Crystal; Symmetry; Case; Method; Remark; Result; lab value
AsS; Fm-3m; -; DFT (LDA); -; volume 18.5 Å³/atom; AsS (P21/c): volume = 24.92 Å³/atom (293 K, diffraction)
ZrTi₂PdNi₃P₄; Pm; +3% biaxial strain parallel to (001); DFT-r2SCAN; -; volume 14.7 Å³/atom; -
CsBiS₂; R3m; lattice fixed to that of CsBiSe₂; DFT-PBEsol; -; "Hill shear modulus 14.95 GPa; VRH Young's modulus 36.74 GPa; second-order elastic constant C11 48.97 GPa; second-order elastic constant C12 11.03 GPa; second-order elastic constant C13 8.38 GPa"; -
Mo₅Ru₃Ni₂; Cm; -; DFT-PBEsol; -; DOS within ~0.2 eV of EF 0.951 states/eV per atom; -
MoO₂ (molybdenum(IV) oxide); Pa3̄; -; MACE-MPA-0 (machine-learned potential); -; "Hill shear modulus 88.64 GPa; VRH Young's modulus 237.5 GPa; second-order elastic constant C11 353.5 GPa; second-order elastic constant C12 193.6 GPa; second-order elastic constant C44 94.95 GPa; ν_VRH 0.340"; -
YAlO₂S; P4mm; -; TASK; -; "threshold energy for strong absorption (10 per micrometer) 5.957 eV; R at 589 nm 10.96 %; refractive index at 589 nm 1.990; extinction coefficient k at 589 nm 0.000; refractive index at 193 nm 2.674; extinction coefficient k at 193 nm 0.382"; -
Cd2SnO3; P-3m1; -; revTPSS; -; DOS within ~0.2 eV of EF 0.138 states/eV per atom; -
Ga3Al3Sb2PAs3; Cm; -3% uniaxial strain along [100]; optB88-vdW; -; average electron effective mass 0.21 m_e; -
beta-cesium lead tribromide; -; -3% strain along the [100] axis, no transverse cell relaxation; rSCAN; -; calculated minimum direct energy gap 2.144 eV; -
Mg₃HfIr₈; P3m1; -; MACE-MPA-0 (machine-learned potential); -; heat of formation -0.40 eV/atom; -
Pt2SSe3; -; sheet, on the lattice of Ge2SSe3; DFT-PBEsol; doubtful; ionization energy 5.63 eV; -
Ga₄SnSb₂Te; Fmm2; -; DFT (LDA); doubtful: it includes the strain energy of another functional's geometry; heat of formation -0.12 eV/atom; -
VPtS3Se; P3m1; spins ferromagnetic; DFT (LDA); -; "DOS within ~0.4 eV of EF 0.465 states/eV per atom; spin polarization around the Fermi energy 38.40 %; largest single-site spin moment (m_max) 0.897 μ_B"; -
Mn2CoMg; F-43m; -; DFT-PBEsol; not the ground state; K0 128 GPa; -
Cu₅AgNi₂; I4/mmm; -; DFT-PBEsol; -; K0 173 GPa; -
Y2Sn; P4/nmm; -; DFT-HSE06; -; "second-order elastic constant C33 150.2 GPa; second-order elastic constant C44 39.45 GPa; ν_VRH 0.218; aggregate compressional wave velocity VP 4.556 km s⁻¹; vt (polycrystal) 2.736 km s⁻¹; θD^el 292.6 K"; -
MnPtAl; P6₃/mmc; -; MACE-MPA-0 (machine-learned potential); -; heat of formation -0.67 eV/atom; -
HfSe₂ (hafnium(IV) selenide); P4₂/nmc; -; PET-OMat-S (machine-learned potential); -; volume 24.2 Å³/atom; -
TiWO5; Pmc21; +1.5% uniaxial strain along [100], other dimensions held; DFT-PBEsol; -; "E(ε) − E(0) 1.458 meV/atom; σ (uniaxial, tension positive) 2.327 GPa"; -
ZrPt₆Ag; P4/mmm; -; PET-OMat-S (machine-learned potential); -; softest optical mode frequency at q = 0 (negative if unstable) 77.91 cm^-1; -
InSe; C2/m; -0.5% biaxial strain in the (100) plane; HSE06+D3; -; average electron effective mass 0.24 m_e; unstrained InSe (phase not stated): electron mass = 0.143 m_e
CoNi₇; P6̄m2; -; PET-OMat-S (machine-learned potential); -; "second-order elastic constant C44 62.69 GPa; ν_VRH 0.316; aggregate compressional wave velocity VP 5.841 km s⁻¹; vt (polycrystal) 3.029 km s⁻¹; θD^el 456.4 K"; -
C2H6Mg; P21/c; -; rVV10; doubtful; directional harmonic mean hole mass ⟨1/mh*⟩⁻¹ 2.048 m_e; -
TiMoCN; R3m; under 9 GPa pressure; PET-MAD-S 1.6 (machine-learned potential); -; volume 9.7 Å³/atom; -
YCu₂O₄; I4₁/a; -; vdW-DF2; -; "DOS within ~0.4 eV of EF 0.376 states/eV per atom; spin polarization around the Fermi energy 28.29 %; largest single-site spin moment (m_max) 0.251 μ_B"; -
Mn7Ru; Im-3m; -; DFT (LDA); doubtful; heat of formation 0.20 eV/atom; -
InGaBi₂; C2/m; +0.8% biaxial strain parallel to (001); DFT (LDA); -; DOS within ~0.2 eV of EF 0.398 states/eV per atom; -
Cu₃NbSe₃Te; R3m; -; DFT-HSE06; -; volume 24.4 Å³/atom; -
body-centered tetragonal indium metal; -; under uniaxial strain of +2% in the [001] direction; DFT-HSE06; -; calculated band gap Eg 0.00 eV; unstrained In (I4/mmm): band gap = 0 eV (a metal, no gap)
Hf₃TiFe₄; P4/mmm; -; DFT-r2SCAN; -; "second-order elastic constant C33 380.9 GPa; second-order elastic constant C44 83.53 GPa; ν_VRH 0.263; aggregate compressional wave velocity VP 5.327 km s⁻¹; vt (polycrystal) 3.021 km s⁻¹; θD^el 409.0 K"; -
HgCd₃Zn₄Te₈; R3m; +1.2% shear deformation between [0001] and [11̄00]; DFT-r2SCAN; -; average electron effective mass 0.08 m_e; -
UNi₂; Cmcm; -; DFT-HSE06; -; heat of formation -0.06 eV/atom; UNi2 (P63/mmc): formation enthalpy = -113.7 kJ/mol (295 K, solution calorimetry in liquid aluminium)